Calculated properties

| compound | symmetry | system | expt. | functional | E_form [eV atom⁻¹] |
|---|---|---|---|---|---|
| C5H4 | P21/m | - | - | r2SCAN+rVV10 | -0.08 |
| NaCa6Mn7Te14 | P-3 | - | - | r²SCAN | -1.10 |
| Sn2GeO4 | P-1 | - | - | r2SCAN+rVV10 | -1.62 |
| VPd6Sb | Fm-3m | - | - | r²SCAN | -0.32 |
| HoTi2Al | Cmmm | - | - | r²SCAN | -0.22 |
| Mn5Al2Si3 | P4/mmm | - | - | r²SCAN | -0.24 |
| barium cuprate | I4_1/amd | - | - | r2SCAN+U | -1.91 |
| CaMoFe | Cmcm | - | - | r²SCAN | 0.15 |
| SnCN2 | Pnma | ISPIN = 1 | - | r²SCAN | 0.13 |
| cubic BaZrO3 | Pm-3m | - | formation enthalpy = -1780 kJ/mol (298 K, Barin's thermochemical tables) | r2SCANh | -3.62 |
| Co3TiS5 | P2_1/c | ISPIN = 1 | - | r2SCAN+rVV10 | -0.79 |
| ZrTiVMn2Ni | Cm | - | - | r²SCAN | -0.21 |
| BaSrAu2As2 | Pnnm | - | - | r²SCAN | -1.06 |
| Rh5AuC4 | P-3m1 | - | - | r²SCAN | 0.58 |
| AlSn2Bi | P-1 | - | - | r2SCAN+rVV10 | 0.10 |
| NiIr2O5 | Pnnm | - | - | r2SCAN+U | -0.95 |
| RuWO4 | P-42_1m | - | - | r²SCAN | -1.77 |
| SrGa2TiO6 | C2/c | no spin | - | r²SCAN | -2.74 |
| Mg4SiN4 | Pbca | - | - | r²SCAN | -1.07 |
| MnTcO3 | Pnma | - | - | r2SCAN+U | -1.87 |
| PdRu2O4 | Ima2 | - | - | r²SCAN | -0.70 |
| Sr3BiO5 | P1 | - | - | r²SCAN | -2.39 |
| Tl2InTaS5 | P2_1 | - | - | r²SCAN | -0.80 |
| BeInAl2SiN5 | P2_1 | - | - | HSE | -1.05 |
| Ti2SnO6 | P2_1/c | - | - | r2SCAN+rVV10 | -2.89 |
| NaC4O3N2H4Br | C2/c | - | - | r²SCAN | -0.74 |
| CsFeSe2 | C2/c | - | - | r²SCAN | -0.99 |
| MoFe3Au3ZnSn | P4/nmm | - | - | r²SCAN | 0.05 |
| AgMnSbO4F2 | P-1 | - | - | r2SCAN+U+rVV10 | -1.70 |
| Zn2W3O8 | R3m | - | - | r2SCANh | -1.86 |
| MgZnGeO3 | P-1 | - | - | r²SCAN | -1.88 |
| Au2O3Se3S | P1 | - | - | r2SCAN+rVV10 | -0.57 |